Within DFT-r2SCAN, Ba2YCu4O8 in Cmmm is found to have a volume of 13.4 Å³ per atom. In experiments on it, the volume is 13.49 Å³/atom (295 K, diffraction).
Within DFT-r2SCAN, KOs2O6 in Fd-3m is found to have a formation energy of -1.31 eV per atom.
Within B3LYP, 1T-Se₂Zr in P-3m1, trigonal (remark: it relaxed far from the starting structure; the highest of several in any direction) is found to have a LO phonon at Γ of 255 cm⁻¹.
AgRb₂S₄V in Fddd, orthorhombic was studied in HSEsol, where its formation energy equals -1.07 eV per atom.
Within optB86b-vdW, AlO₃Y in Pnma, orthorhombic is found to have a lattice constant a of 5.338 Å, a lattice constant b of 7.403 Å and a lattice constant c of 5.193 Å. In experiments on it, a = 5.33, b = 7.37, c = 5.18 Å (on the paper's own axes).
chalcopyrite As₂CdGe in I-42d, tetragonal was studied in BLYP, where its elastic constant C33 equals 62.0 GPa, its elastic constant C44 equals 33.5 GPa and its elastic constant C66 equals 31.5 GPa. Measurements on it find a C33 of 86.6 GPa (single crystal), a C44 of 42.1 GPa (chalcopyrite, single crystal, 290 K, ultrasonic wave velocity) and a C66 of 42.3 GPa (single crystal).
Within HSEsol, Bi₂Cl₈Hg₃S₂ in C2/m, monoclinic is found to have a lattice constant a of 12.940 Å, a lattice constant b of 7.437 Å, a lattice constant c of 9.281 Å and a cell angle β of 117.33 degrees. Experimentally, it has a = 12.938, b = 7.383, c = 9.261 Å (on the paper's own axes).
Within HSE06 with spin-orbit coupling, rutile F₂Mg in P4₂/mnm, tetragonal (single point on the r2SCAN geometry) is found to have a calculated least direct gap of 9.47 eV. In the lab, it shows a band gap of 12.2 eV.
Within DFT (LDA), galena (PbS) in Fm-3m, cubic is found to have a volume of 24.9 Å³ per atom. As measured, PbS (Fm-3m) has a volume of 25.86 Å³/atom (120 K, diffraction).
HgCl in I4/mmm was studied in AM05 (remark: without LO-TO splitting), where its highest zone-center phonon equals 284 cm⁻¹. As measured, it has a highest zone-centre phonon of 279 cm⁻¹ (Raman and infrared spectroscopy).
perovskite F₃KNi was studied in r²SCAN+D3, where its spin moment of Ni equals 1.68 μB. In the lab, it shows an ordered moment of 2.2 μB (cubic, for Ni, 4.2 K).
trirutile NiO₆Ta₂ was studied in HSEsol (remark: of the electrons alone, at long wavelengths), where its refractive index equals 2.20 and its birefringence equals 0.105.
Within revPBE, perovskite FeO₃Y is found to have a volume of 11.7 Å³ per atom. Experiment gives FeO3Y (Pnma) a volume of 11.19 Å³/atom (diffraction).
Within B3LYP, BaTiSi3O9 in P-6c2 is found to have an isotropic shear modulus of 61.6 GPa, an isotropic Young's modulus of 157 GPa, an isotropic Poisson's ratio of 0.272, an elastic constant C11 of 190 GPa, an elastic constant C12 of 63.8 GPa and an elastic constant C13 of 77.4 GPa.
Within optB88-vdW, FeGe2 in I4/mcm is found to have a spin moment of Fe of 1.41 μB. As measured, it has an ordered moment of 1.2 μB (tetragonal Al2Cu type, for Fe).
Within HSE06 with spin-orbit coupling, vacancy-ordered double perovskite Cs₂I₆Sn (after r2SCAN+rVV10 structural relaxation) is found to have a calculated least direct gap of 0.63 eV.